Calculations on AuHg$_{2}$InTe$_{4}$ (space group I-42m) with r2SCAN yield a formation enthalpy of -0.25 eV atom⁻¹. With LDA, we obtain for Zr$_{2}$SnS$_{6}$ (space group C2/m) a calculated E$_{g}$ of 0.53 eV. Calculations on NiPdIn$_{4}$ (space group P4/mmm) with r2SCAN yield an average volume per atom of 20.7 Å3/atom. With PBEsol, we obtain for CdSnTeO6 (space group P312) a lowest zone-centre optic mode frequency (negative when imaginary) of 104.1 cm-1, an orientationally averaged electronic relative permittivity ε$_{r}$,∞ of 4.349, an orientationally averaged refractive index in the long-wavelength limit of 2.086 and a birefringence (n$_{e}$ − n$_{o}$) of -0.152. Calculations on BaZnGe (space group P6$_{3}$/mmc) (with the lattice vectors of CaZnGe) with PBEsol yield a lowest zone-centre optic mode frequency (negative when imaginary) of -45.30 cm-1. Calculations on Co3Al2Si (space group P4/mmm) with BEEF-vdW yield a formation enthalpy of -0.57 eV atom⁻¹. Calculations on RbPSe$_{3}$ (space group Immm) with optB88-vdW yield an average volume per atom of 31.1 Å3/atom. In the lab, RbPSe3 (P3121) shows a volume of 29.22 Å³/atom (100 K, diffraction). With r2SCAN, we obtain for Mn$_{5}$Ge (space group P-3m1) an average DOS within approximately ±0.2 eV of the Fermi level of 0.650 states/eV per atom, a spin polarization ratio near the Fermi energy of -35.69 % and a largest single-site spin moment (m$_{max}$) of 3.773 μB. Calculations on TaAl$_{5}$ (space group Cm) with r2SCAN yield a resistivity ρ at 300 K of 12.1 micro-ohm cm. With HSE06+D3(BJ), we obtain for ZrTiTe4 (space group C2/m) (at 1 GPa) an average volume per atom of 25.6 Å3/atom. With DD-r²SCANH, we obtain for ZrSSe (space group P21/m) (+0.75% biaxial strain in the (100) plane) a calculated smallest direct gap of 1.808 eV. Calculations on ceria (CeO$_{2}$) (space group Fm-3m) (ε$_{biax}$ = +2% in the (001) plane) with LAK yield an average volume per atom of 14.2 Å3/atom. In the lab, unstrained CeO2 (Fm-3m) shows a volume of 13.20 Å³/atom (diffraction). Calculations on Co$_{7}$Al (space group Fm-3m) with PBEsol (remark: without LO-TO splitting) yield a top zone-centre optical mode of 387 cm-1. Calculations on ordered ZnS$_{0.25}$Se$_{0.75}$ (space group I-42m) (uniaxially strained by -1% along [001]) with r²SCAN+rVV10+SOC yield an average volume per atom of 21.6 Å3/atom. With PBEsol, we obtain for Ca$_{3}$Te$_{2}$Se (space group Immm) an average volume per atom of 29.2 Å3/atom. Calculations on Ga$_{5}$In$_{3}$N$_{6}$As$_{2}$ (space group P3m1) with HSE06 yield a calculated E$_{g}$ of 0.00 eV. With PBEsol, we obtain for Pd$_{2}$PtSn (space group P4/mmm) (ε$_{biax}$ = -4.5% in the (001) plane, all other strains zero) a lowest zone-centre optic mode frequency (negative when imaginary) of 117.3 cm-1. With r2SCAN, we obtain for CsK2RbAu2P2 (space group Pm) (+1% biaxial strain in the (001) plane) (remark: without LO-TO splitting) a top zone-centre optical mode of 305 cm-1. Calculations on SrCd2H6 (space group P-31m) with r2SCAN yield a formation enthalpy of -0.02 eV atom⁻¹. With LDA, we obtain for Hf$_{5}$ZrAuSn (space group Pmm2) a calculated E$_{g}$ of 0.00 eV. Calculations on Hf2CN4 (space group P-3m1) with PBEsol yield a bulk modulus K of 181 GPa. With PBEsol, we obtain for Sr$_{3}$AlIn$_{2}$ (space group P4/mmm) a lowest zone-centre optic mode frequency (negative when imaginary) of 62.08 cm-1. With HSE06, we obtain for M'-YTaO4 (space group P2/c) (+2% biaxial strain in the (100) plane, other dimensions held) a calculated E$_{g}$ of 5.73 eV. When YTaO4 (P2/c) is measured, the optical gap is 5.1 eV (at an unstated temperature, from absorption and luminescence, on a powder). Calculations on ordered AlP$_{0.2}$As$_{0.8}$ (space group R3m) with PBEsol yield an orientationally averaged effective hole mass (harmonic average) of 0.261 m₀, a G$_{H}$ of 40.75 GPa, a modulus of elasticity (Hill average) of 103.5 GPa, an elastic stiffness constant C$_{11}$ of 137.3 GPa and an elastic stiffness constant C$_{12}$ of 48.08 GPa. With r2SCAN, we obtain for ordered Mg$_{0.75}$Zn$_{0.25}$O (space group P4/mmm) a mean κ$_{lat}$ (T = 300 K) of 22.02 W/m·K, an in-plane (⊥ c) lattice thermal conductivity at room temperature of 24.59 W/m·K, a κ$_{L}$,c(300 K) of 16.87 W/m·K and a κ$_{l}$,avg (300 K, no isotope scattering) of 22.84 W/m·K. Calculations on InAlBSb$_{3}$ (space group Cm) with r2SCAN yield a density of 5.314 g/cc, a ⟨d$_{NN}$⟩ of 2.457 angstrom, a lattice parameter along the a axis of 14.07 angstrom, a lattice parameter b of 4.184 angstrom, a cell parameter along the c axis of 6.095 angstrom and a conventional unit cell angle β of 115.6 °. Calculations on MgPbSnS$_{3}$ (space group P3m1) with GLLB-SC yield an orientationally averaged effective hole mass (harmonic average) of 0.270 m₀. Calculations on Cu$_{2}$InScO$_{4}$ (space group P2/m) with HSE06 yield a calculated E$_{g}$ of 2.72 eV. Calculations on Mg5SeTe4 (space group I-4m2) (-2% biaxial strain in the (001) plane) with PBEsol yield a strain-induced change in total energy of 2.881 meV per atom and an average in-plane stress (σ$_{xx}$ + σ$_{yy}$)/2 (tensile > 0) of -0.734 GPa. Calculations on BeHgMnTe$_{3}$ (space group Imm2) with HSE06 (remark: not the ground state) yield a lowest zone-centre optic mode frequency (negative when imaginary) of 29.79 cm-1. Calculations on Ta$_{2}$VN$_{3}$ (space group P6$_{3}$/mmc) with HSE06 yield a formation enthalpy of -1.00 eV atom⁻¹. With r2SCAN, we obtain for Ga$_{3}$B$_{2}$NSb$_{4}$ (space group R3m) an average volume per atom of 20.8 Å3/atom.